Benchmark for C8H8FNO (Cc)

Volume
- lab: 9.88 Å³/atom (120 K, diffraction)
- lab: 10.22 Å³/atom (294 K, diffraction)
- calculated, r²SCAN+rVV10: 9.42 Å³/atom